DFT results

1. vacancy-ordered double perovskite cesium hexabromotellurate: HSE06 lattice constant a 11.21 Å, mass density 4.114 g/cc, nearest-neighbor distance averaged over all atoms 2.984 Å, shortest Br nearest-neighbour distance 2.704 Å, first-shell Br bond distance (max.) 2.704 Å; vs measured: a = 10.873 Å (diffraction)
2. LiNiGa6 (P4/mmm, tetragonal): HSE06 calculated band gap 0.00 eV
3. CsMnFeO6 (P-31c, trigonal): PBEsol (remark: not the ground state) calculated band gap 0.00 eV
4. CaZrNb2O8 (I-4m2), +1.5% shear strain between [110] and [001]: PET-OMAD-S (machine-learned potential) E_strained − E_unstrained 0.139 meV/atom, shear component of the stress tensor 0.256 GPa
5. SiP2O6F2 (P-3, trigonal), -0.75% biaxial strain in the (0001) plane: HLE16 average electron effective mass 0.92 m_0
6. La2AgAs2O (C2/m): B3PW91 calculated lowest direct band-gap energy E_dir 0.854 eV
7. Pt5ZnP (P4/mmm, tetragonal), at 2.5 GPa: PBEsol average volume per atom 14.6 Å^3/atom
8. delafossite copper(I) aluminate (R-3m, rhombohedral), +1% uniaxial strain along [1-100]: HSE06 calculated band gap 3.48 eV
9. ZrCo5NiGe6 (Cmm2, orthorhombic), -2% biaxial strain in the (010) plane: r2SCAN (remark: doubtful: two programs disagree under PBEsol) E_strained − E_unstrained -4.721 meV/atom
10. WTiSn2Te8 (C2/m): r2SCAN formation energy from the elements -0.23 eV per atom
11. MnFe2Al (P4/mmm): LDA (remark: without LO-TO splitting) top zone-centre optical mode 398 cm-1
12. Hf5Bi4 (I4/m, tetragonal), +0.8% biaxial strain in the (001) plane: PBEsol average volume per atom 25.3 Å^3/atom
13. CaTiIrAl (P-42m, tetragonal): PBEsol formation energy from the elements -0.35 eV per atom
14. CdCr2VO6 (R3, rhombohedral), R3 order with 12% unlike pairs: r²SCAN+rVV10 (remark: doubtful: it includes the strain energy of another functional's geometry) energy difference ΔE with respect to the R3 arrangement having 100% dissimilar-atom pairs 5.084 meV/atom
15. cadmium orthogermanate (I4/mmm, tetragonal): WC average electron effective mass 0.15 m_0; vs measured: Cd2GeO4 (amorphous): electron mass 0.33 m_e
16. InAlAs2 (P3m1), -2% biaxial strain in the (11-20) plane: PET-OMAD-S (machine-learned potential) (remark: without LO-TO splitting) top zone-centre optical mode 349 cm-1
17. carbon disulphide (Pna2_1, orthorhombic), at 1.5 GPa: HSE06+D3(BJ) calculated band gap 3.57 eV
18. CsCl-type RhIn, +1% biaxial strain in the (110) plane, other dimensions held: LDA DOS within ~0.2 eV of E_F 0.649 states/eV per atom, average electron speed at the Fermi level 3.625 10⁵ m/s
19. Fe5Pt4Ni (Pmmm): LDA average volume per atom 12.5 Å^3/atom
20. rock-salt cadmium(II) oxide, -1.5% uniaxial strain along [001]: PBEsol average volume per atom 12.8 Å^3/atom; vs measured: unstrained CdO (Fm-3m): volume 12.94 Å³/atom (diffraction)
21. WCrSi4C6 (P3m1): r2SCAN magnetization M 0.17 μB per atom
22. PbAg2SnS4 (I222, orthorhombic), started as I222 (form 1): GW (G₀W₀@HSE06) calculated lowest direct band-gap energy E_dir 1.224 eV
23. RuAlO3 (R-3, rhombohedral): v2-sregTM DOS within ~0.2 eV of E_F 0.316 states/eV per atom, spin polarization near the Fermi level -99.29 %, highest spin moment of any atom 0.865 μ_B
24. MgZrIrIn (F-43m, cubic): LDA hole effective mass (harmonic mean over directions) 0.551 m_0, G_VRH 57.31 GPa, modulus of elasticity (Hill average) 153.2 GPa, stiffness matrix element C11 186.1 GPa, stiffness matrix element C12 140.8 GPa
25. NbCo3Si2 (P4/mmm), on the lattice of NbCo3Al2: LDA (remark: doubtful: the smearing may have much effect on the result) highest spin moment of any atom 0.000 μ_B
26. Fe3Ni (Cmmm, orthorhombic): SCAN magnetization M 2.15 μB per atom
27. Li2PbCrO4 (I-42m, tetragonal): r2SCAN (remark: doubtful: the cell is unstable against strain in DFT) stiffness matrix element C44 1.24 GPa, VRH Poisson's ratio 0.435, aggregate compressional wave velocity V_P 4.292 km/s, polycrystalline transverse sound velocity 1.459 km/s, θ_D^el 215.4 K
28. CdAlH5 (Immm, orthorhombic): r2SCAN average volume per atom 10.5 Å^3/atom
29. Zn2InSb2 (I4/mmm, tetragonal), +2.4% biaxial strain in the (110) plane: HSE12s calculated band gap 0.00 eV
30. Ca5Mn5O13 (P4/m, tetragonal): HSE06 (remark: not the ground state) highest spin moment of any atom 3.383 μ_B
31. MnNi6 (C2/m, monoclinic): PBEsol+DMFT maximum dynamically screened moment of a d shell in the paramagnetic state 3.175 μ_B, largest unscreened (instantaneous) d-shell local moment 3.422 μ_B
32. Pd7PbP2 (I4/mmm, tetragonal): PBEsol (remark: without LO-TO splitting) top zone-centre optical mode 331 cm-1